Crystal & Space group & System & lab value & Theory & Remark & Result \\
\hline
TaTi4C5 & I4/mmm & - & - & DFT-PBE & - & volume 10.4 Å³ per atom \\
KNaCl2 & P-3m1 & (0001) plane strained biaxially by -0.75% & - & DFT (LDA) & - & hole mass (harmonic mean over directions) 1.188 m_e; energy relative to the unstrained cell 0.651 meV/atom; mean in-plane stress, positive in tension -0.373 GPa \\
BaMn2Al2O6 & I-42m & - & - & PBE+U & - & net moment 0.00 μB per atom \\
Ba2ZrNbO6 & P4/mmm & -1.6% biaxial strain in the (100) plane & - & PET-OMAD-S (machine-learned potential) & - & energy relative to the unstrained cell 8.691 meV/atom; mean in-plane stress, positive in tension -6.358 GPa \\
Be2Zn2STe3 & Cm & (001) plane strained biaxially by +3% & - & HSE06@PBE & - & calculated band gap 1.95 eV \\
SiC & Cm & - & SiC (R3m): volume = 10.35 Å³/atom (diffraction) & DFT (LDA) & - & volume 10.2 Å³ per atom \\
Fe3Co2Ni & P4/mmm & - & - & PW91 & - & net moment 2.01 μB per atom \\
HfZrV2O8 & C222 & constrained to the HfZrSi2O8 lattice & - & DFT-PBEsol & - & mean distance to the nearest neighbour 1.893 Å; mean distance from the V site to its 6 nearest neighbours 1.884 Å \\
SnSi3Ge4 & P-43m & (001) plane strained biaxially by +1% & - & DFT-PBEsol & - & volume 23.1 Å³ per atom \\
Bi2RuFeO6 & Pmm2 & - & - & DFT-PBE & doubtful & lattice constant a 3.807 Å; lattice constant b 7.653 Å; lattice constant c 4.792 Å; density 7.980 g/cm³; mean distance to the nearest neighbour 2.000 Å \\
MgSnO3 & R-3 & R-3 configuration, 38% heteroatomic pairs & - & MACE-MPA-0 (machine-learned potential) & - & energy of formation -2.18 eV per atom \\
Mo3Sb2 & R-3m & at 6 GPa & - & DFT-PBE & - & calculated band gap 0.00 eV \\